Simulation summary

[PET-OMat-S (machine-learned potential)] rhombohedral VNbTaZrC4 (space group R3m): C44 = 195.2 GPa
[DFT (PBE)] cubic Ga6Ni8Fe8Si7 (space group Fm-3m): magnetization M = 0.42 μB per atom
[DFT (PBE)] orthorhombic Zr3Ge3N8 (space group Imm2): lattice constant a = 6.011 Å, lattice parameter b = 6.317 Å, unit-cell edge length c = 9.223 Å, mass per unit volume = 5.724 g/cc, mean nearest-neighbour distance = 1.983 Å, shortest Zr–neighbor distance in the first coordination shell = 2.049 Å
[PET-OMat-S (machine-learned potential)] tetragonal AgTa2 (space group I4/mcm): C44 = 6.55 GPa, ν_VRH = 0.438
[DFT (PBE)] LiNbO3-type MgSiO3, -2.4% biaxial strain in the (0001) plane: static k value = 12.1 [expt.: unstrained MgSiO3 (phase not stated): static permittivity 6 (ceramic, at 1 MHz)]
[SevenNet-l3i5 (machine-learned potential)] cubic HfZrBa2O6 (space group Fm-3m): lowest zone-center optical phonon frequency (negative if imaginary) = 46.50 cm-1
[SevenNet-l3i5 (machine-learned potential)] rhombohedral FeBi2ScO6 (space group R3): cell volume per atom = 13.4 Å³ per atom
[DFT (PBE)] rhombohedral ZrAl2SrO6 (space group R32): cell volume per atom = 10.5 Å³ per atom
[DFT (PBE)] monoclinic Sn2Ni3Ag2 (space group Cm): density of states within about 0.2 eV of the Fermi energy = 0.618 states/eV per atom
[RPBE] NbNiAl2 (space group Fm-3m), at 4.5 GPa: cell volume per atom = 14.4 Å³ per atom
[DFT (PBE)] NaMnAs (space group P4/nmm), -2.4% biaxial strain in the (110) plane (remark: doubtful: the gap is so narrow that the bands may be inverted): harmonic mean of the directional hole effective masses = 0.399 m_0
[r2SCAN+SOC] tetragonal InYF6 (space group P4/mmm), +1.5% biaxial strain in the (110) plane: E_strain = 3.410 meV atom⁻¹, mean in-plane stress σ_∥ (positive = tensile) = 1.877 GPa
[HSE03] trigonal AlInCu2O4 (space group P-3m1), +1.6% biaxial strain in the (0001) plane: calculated smallest direct gap = 3.064 eV
[r2SCAN meta-GGA] zinc-blende TaC: cell volume per atom = 13.9 Å³ per atom [expt.: TaC (Fm-3m): volume 11.04 Å³/atom (diffraction)]
[r2SCAN meta-GGA] monoclinic Ge3SiO8 (space group P2), -1% biaxial strain in the (001) plane: lattice constant a = 4.211 Å, lattice parameter b = 5.210 Å, unit-cell edge length c = 4.737 Å, mass per unit volume = 5.976 g/cc, mean nearest-neighbour distance = 1.813 Å, shortest Ge–neighbor distance in the first coordination shell = 1.841 Å
[DFT (PBEsol)] L12 SnPd3 (space group Pm-3m), +0.5% uniaxial strain along [111]: E_strain = 0.233 meV atom⁻¹, uniaxial stress σ (positive in tension) = 1.078 GPa